At the r²SCAN level, a (100)-oriented Cu2TlSe2 surface (space group I4/mmm, #139) (7.6 Å slab) shows an E_surf of 0.4 J m⁻².
According to GGA-PBEsol, beta-NaS has a calculated Eg of 1.2 eV.
At the r2SCAN+rVV10 level, TiVP2Te6 (space group C2, #5) shows a density of states within about 0.2 eV of the Fermi energy of 0.310 states/eV per atom, a spin polarization near the Fermi level of -2.63 % and a maximum local spin moment of 2.194 μ_B.
At the r²SCAN level, RuCoSi2 (space group P2_1, #4) shows a density of states within about 0.2 eV of the Fermi energy of 0.072 states/eV per atom, a spin polarization near the Fermi level of 37.07 % and a maximum local spin moment of 1.020 μ_B.
At the HSE03 level, a (100)-oriented In2GaAs3 surface (space group I-4m2, #119) (4.2 Å slab) shows a calculated direct gap Eg,dir of 1.678 eV.
At the GGA-PBEsol level, a (11-20)-oriented YAlN2 surface (space group P3m1, #156) (6.9 Å slab) shows a conduction band minimum below the vacuum level of 2.0 eV.
At the HSE03 level, Br substituting for Cl (next to 2 Ti) in a sheet of ZnTiO2Cl2 (1 in 8) (remark: doubtful) shows a valence band maximum below the vacuum level of 8.2 eV.
According to LAK, Pt on the Ni site (Pt_Ni) (7-fold site) in CaNi4PbSi2 (space group P-6m2, #187) (1/16 substitution) has a density of states within about 0.4 eV of the Fermi energy of 0.553 states/eV per atom.
At the LDA level, GaAl5N5P (space group P3m1, #156) shows a density of states within about 0.4 eV of the Fermi energy of 0.086 states/eV per atom.
At the r²SCAN level, a (11-20)-oriented Na2PtC2 surface (space group P-3m1, #164) (9.1 Å slab) shows a calculated direct gap Eg,dir of 0.272 eV.
At the PET-OMAD-S (machine-learned potential) level, I on the Te site (I_Te) in pyrite-type RhTe2 (1/16 substitution) shows a substitutional energy of 0.6 eV.
According to GGA-PBE, a (010)-oriented GeSi2N4 surface (space group P2_1/m, #11) (4.4 Å slab) (remark: doubtful: it includes the strain energy of another functional's geometry) has an E_surf of 2.5 J m⁻².
At the GGA-PBE level, In3Al2GaZn3O12 (space group Cm) shows an electron band mass of 0.23 m_0.
In the lab, NaNiO2 (C2/m) shows a volume of 9.98 Å³/atom (diffraction). At the r²SCAN level, O'3-NaNiO2 (space group C2/m, #12) shows a cell volume per atom of 10 A^3/atom.
At the PW91 level, a film with its surfaces parallel to the (100) planes of PdAg3 (approximately 10 Å thick) shows a density of states within about 0.2 eV of the Fermi energy of 0.289 states/eV per atom.
According to GGA-PBE, Mo3CrN4 (space group P-6m2, #187) (remark: doubtful) has an a-axis lattice constant of 2.818 Å and a c lattice constant of 11.18 Å.
At the GGA-PBE level, a (11-20)-oriented MgZnSe2 surface (space group P3m1, #156) (6.1 Å slab) shows a conduction band minimum below the vacuum level of 3.4 eV.
At the r²SCAN level, Ti4Al3Si4Ge (space group C2, #5) shows a cell volume per atom of 15 A^3/atom.
According to GGA-PBE, Ag4SO (space group P-43m, #215) has a highest phonon frequency at q = 0 for the cell used in the calculation of 475.4 cm^-1 and an Ag2O–Ag2S mixing energy (Pn-3m endmembers as reference) of -12.20 meV atom⁻¹.
According to MACE-MPA-0 (machine-learned potential), a neutral vacancy on the Al sublattice (V_Al) in RhCoAl2 (space group P4/mmm, #123) (32-atom supercell, elemental reference states) has a formation energy E_f of 3.0 eV.
According to PBE+D3, Cd on the Al site (Cd_Al) (site 3 of 4) in Al4Se3S (space group P3m1, #156) (1/16 substitution) (remark: doubtful: it includes the strain energy of another functional's geometry) has a substitutional energy of 1.4 eV.
According to GGA-PBE, the (100) surface of LaNi2P2 (space group I4/mmm) (4.0 Å film) has an average nearest-neighbor distance ⟨dNN⟩ of 2.349 Å, a film thickness measured between the outermost atomic centers of 2.042 Å and a minimum distance between any two atoms of 2.237 Å.
According to HSE, a sheet of Ti2Te3S (remark: doubtful) has a conduction band minimum below the vacuum level of 4.8 eV.
According to r2SCAN+D3(BJ)-ATM, a neutral vacancy on the Se sublattice (V_Se) (site 2 of 2) in In3GaSe2S2 (space group P3m1, #156) (32-atom supercell at +1.5% equibiaxial strain parallel to (0001), pure elements as reservoirs) (remark: doubtful: it includes the strain energy of another functional's geometry) has a formation energy E_f of 2.5 eV.
At the GGA-PBEsol level, Li6CdZn (space group R-3m, #166) shows a density of states within about 0.4 eV of the Fermi energy of 0.423 states/eV per atom.
According to GGA-PBE, neutral antisite Ti on the P sublattice (Ti_P) (site 1 of 2) in Ti2P (space group P-62m, #189) (supercell of 27 atoms) has a density of states within about 0.4 eV of the Fermi energy of 0.841 states/eV per atom.
According to GGA-PBE, AlInGa6As8 (space group Pm, #6) has an InGa3As4–AlGa3As4 mixing energy (R3m endmembers as reference) of -0.500 meV atom⁻¹.
At the r²SCAN level, a (11-20)-oriented Sn2GeSTe2 surface (space group P3m1, #156) (4.2 Å slab) shows a calculated direct gap Eg,dir of 1.298 eV.
According to PBE+U, a (010)-oriented Li2VO3 surface (space group Cc, #9) (8.5 Å slab) has a maximum local spin moment of 1.747 μ_B.
According to GGA-PBE, Mg2CdIn2SiO8 (space group Cm, #8) has an electron band mass of 0.26 m_0.
At the GGA-PBEsol level, a 2D sheet of VSnS4 shows an electron work function of 5.9 eV.
At the GGA-PBE level, a (010)-oriented HfZr2Ni3Al3 surface (space group Amm2, #38) (17.7 Å slab) (remark: doubtful: it includes the strain energy of another functional's geometry) shows an E_surf of 2.1 J m⁻².